Compound, Symmetry, System, Method, Remark, Result, experimental value
platinous sulfide, P4_2/m, "platinum-site molybdenum (Mo_Pt) (site 3 of 3), 1 out of 16", PBEsol, -, computed widest band gap in the vicinity of the Fermi level 0.213 eV; computed energy separation between the highest filled and lowest empty states 0.000 eV, "undoped PtS (P42/mmc): optical gap 1.4 eV (at an unstated temperature, by diffuse reflectance)"
NbMoN2, P-31m, -, PET-MAD-S 1.6 (machine-learned potential), -, bulk modulus K 295 GPa, -
YPt2Ga, P63/mmc, "(10-10) surface, 11.3 Å film", HSE06, doubtful: it includes the strain energy of another functional's geometry, specific surface energy 1.8 J/m^2, -
CaMnF6, Fm-3m, -, PBEsol, -, E_f -2.9 eV/atom, -
(110) MgVCo2 surface, P4/mmm, 4.0 Å thick film, r²SCAN+rVV10, doubtful, E_vac − EF 4.1 eV, -
BeZnMg6S8, Amm2, -, HSE06, -, mean separation ⟨d⟩ between zinc and its 4 closest neighbors 2.343 angstrom, -
(110) Sr4Mg3Ag surface, P4/mmm, 8.6 Å thick film, PBEsol, -, specific surface energy 0.6 J/m^2, -
CrAl, Imma, -, MACE-MPA-0 (machine-learned potential), -, cell volume per atom 13 Å³ per atom, -
NbMoS2Se2, C2/m, -, LDA, doubtful: it includes the strain energy of another functional's geometry, E_f -1.0 eV/atom, -
ZrCo2Al, Pm-3m, -, HSE06, -, density of electronic states g(E) within roughly 0.4 eV on either side of the Fermi level 0.417 states/eV per atom; DOS spin polarization near EF -17.68 %; largest local spin magnetic moment μ_spin 1.638 μ_B, -
NbOsSb, F-43m, "neutral osmium-on-antimony antisite defect (Os_Sb), 24-site supercell, all Δμ = 0 relative to the elemental phases", PBEsol, -, ΔEf 3.6 eV, -
NbFePd14, P4/mmm, -, HSE06, -, density of electronic states g(E) within roughly 0.4 eV on either side of the Fermi level 0.552 states/eV per atom; DOS spin polarization near EF -28.34 %; largest local spin magnetic moment μ_spin 3.847 μ_B, -
(010) CaMg2S3 surface, Immm, 8.1 Å thick film, HISS, -, computed smallest valence-to-conduction band gap at the same k-point 4.629 eV, -
NbVAl6, P4/mmm, "neutral Al vacancy (next to 8 Al, 2 Nb and 2 V), 32-atom cell, from the pure elements", SCAN+rVV10, doubtful: it includes the strain energy of another functional's geometry, ΔEf 2.9 eV, -
NaH3Si2O6, Fdd2, -, PBEsol, -, computed E_gap 5.1 eV, -
MgYSn2, P4/mmm, "magnesium-site lithium (Li_Mg), 1 out of 8", PBEsol, -, substitution energy E_sub -0.2 eV, -